First-principles data

Task: estimate the HISS result for MgInZr8Ag2 [I4/mmm].
Answer: computed band gap E_g 0.00 eV

Q: What does hybrid DFT (HSE06) give for RhAsTe [P213] (on the lattice of RhAsSe)?
A: The computed band gap E_g is 1.04 eV.

Q: What does AM05 give for TiPdNiSi [F-43m]?
A: The computed band gap E_g is 0.00 eV.

Task: estimate the r2SCAN+D3(BJ)+SOC result for Sc3In3Ga2N8 [P2/m] (+2.4% biaxial strain in the (010) plane, other dimensions held).
Answer: computed band gap E_g 1.43 eV

Q: What does MS-PBEl give for gallium antimonide [Pa-3]?
A: The computed band gap E_g is 0.00 eV.
As measured, GaSb (zincblende, F-43m) has a band gap of 0.75 eV (300 K).

Task: estimate the hybrid DFT (HSE06) result for MgGeS2 [P63mc] (on the lattice of MgSnS2).
Answer: computed band gap E_g 2.15 eV

Q: What does HISS give for SrLaGa4 [I-4m2]?
A: The computed band gap E_g is 0.00 eV.

Task: estimate the hybrid DFT (HSE06) result for Ga5N2As3 [I-4m2].
Answer: computed band gap E_g 0.84 eV

Q: What does hybrid DFT (HSE06) give for Pb2Zn3STe4 [R3m]?
A: The computed band gap E_g is 0.92 eV.

Q: What does evGW0@r2SCAN give for gallium(III) sulfide [Pbcn]?
A: The computed band gap E_g is 1.71 eV.
Experimentally, Ga2S3 (monoclinic, Cc) has a band gap of 3.05 eV (single crystal, 300 K, thermoreflectance).

Q: What does r2SCAN+D3(BJ)-ATM give for chalcopyrite copper indium diselenide (-0.8% uniaxial strain along [110]) (remark: doubtful: the gap is so narrow that the bands may be crossed or inverted)?
A: The computed band gap E_g is 0.03 eV.
Measurements on unstrained CuInSe2 (chalcopyrite, I-42d) find a band gap of 0.99 eV.

Q: What does DFT (r2SCAN) give for Au2CdSnS3Se [Cm] (on the lattice of Ag2CdSnS3Se)?
A: The computed band gap E_g is 0.47 eV.

Task: estimate the DFT (LDA) result for Mg5S3SeTe [Imm2].
Answer: computed band gap E_g 1.76 eV

Task: estimate the HSE12s result for orthorhombic copper germanium selenide (+0.5% biaxial strain in the (010) plane) (remark: doubtful).
Answer: computed band gap E_g 0.30 eV
Experimentally, unstrained Cu2GeSe3 (Imm2) has a band gap of 0.8 eV (thermal gap).

Q: What does DFT (r2SCAN) give for CdGa2Se4 [P-42m]?
A: The computed band gap E_g is 1.47 eV.
In experiments on CdGa2Se4 (defect chalcopyrite, I-4), the band gap is 2.43 eV (298 K).

Task: estimate the r2SCAN+D3(BJ) result for lithium niobate-type magnesium titanate (-1% biaxial strain in the (10-10) plane).
Answer: computed band gap E_g 3.89 eV
As measured, unstrained MgTiO3 (R-3) has a band gap of 3.7 eV (298 K).

Task: estimate the hybrid DFT (HSE06) result for MgPb3SnS5 [R3m] (-2.4% uniaxial strain along [0001]).
Answer: computed band gap E_g 0.65 eV

Task: estimate the hybrid DFT (HSE06) result for Sc2HfAlC [P4/mmm].
Answer: computed band gap E_g 0.00 eV

Q: What does WC give for thiogallate-type cadmium aluminum selenide?
A: The computed band gap E_g is 1.99 eV.
Experimentally, it has a band gap of 3.07 eV (single crystal, 85 K, transmittance and reflectance).

Q: What does HISS give for B2 PdAl [Pm-3m] (+2.4% biaxial strain in the (001) plane, other dimensions held)?
A: The computed band gap E_g is 0.00 eV.

Q: What does DFT (PBEsol) give for TaNb2N3 [Amm2]?
A: The computed band gap E_g is 0.00 eV.

Task: estimate the ωB97X result for ilmenite-type MnNiO3 (-3% biaxial strain in the (0001) plane).
Answer: computed band gap E_g 8.41 eV
Measurements on MnNiO3 (rhombohedral, R-3) find a band gap of 2.2 eV (nanostructure, UV-visible absorption).

Q: What does HSE06+D3 give for SiCl3 [R-3] (at 4 GPa)?
A: The computed band gap E_g is 6.04 eV.

Q: What does HISS+SOC give for Ti3C2Ge [P63/mmc] (-1.6% biaxial strain in the (0001) plane)?
A: The computed band gap E_g is 0.00 eV.
When unstrained Ti3C2Ge (MAX phase, P63/mmc) is measured, the band gap is 0 eV (a metal, no gap).

Task: estimate the HSE06+D3(BJ) result for ZrTaSeTe3 [P3m1].
Answer: computed band gap E_g 0.00 eV

Task: estimate the LMBJ result for KAgCdS2 [P2/c].
Answer: computed band gap E_g 3.17 eV
In experiments on KAgCdS2 (alloy, P-3m1), the band gap is 1.92 eV (diffuse reflectance).

Q: What does HSEsol give for Y2ScInN4 [P4/mmm]?
A: The computed band gap E_g is 0.58 eV.

Task: estimate the PBE0 result for delafossite copper aluminum oxide [R-3m] (+1.5% biaxial strain in the (10-10) plane, other dimensions held).
Answer: computed band gap E_g 4.04 eV

Task: estimate the optB88-vdW result for ReMoS4 [Amm2].
Answer: computed band gap E_g 0.00 eV

Task: estimate the r2SCAN+D3(BJ)-ATM result for CdIn4P4Se [R3m] (+3.6% shear strain between [1-100] and [11-20]).
Answer: computed band gap E_g 0.80 eV

Task: estimate the r2SCAN+D3(BJ) result for Rb4KH5 [R-3m] (-2% biaxial strain in the (0001) plane).
Answer: computed band gap E_g 3.31 eV

Task: estimate the DFT (r2SCAN) result for Ba2TiS2Se2 [I4/mmm] (remark: doubtful: the gap is so narrow that the bands may be crossed or inverted).
Answer: computed band gap E_g 0.11 eV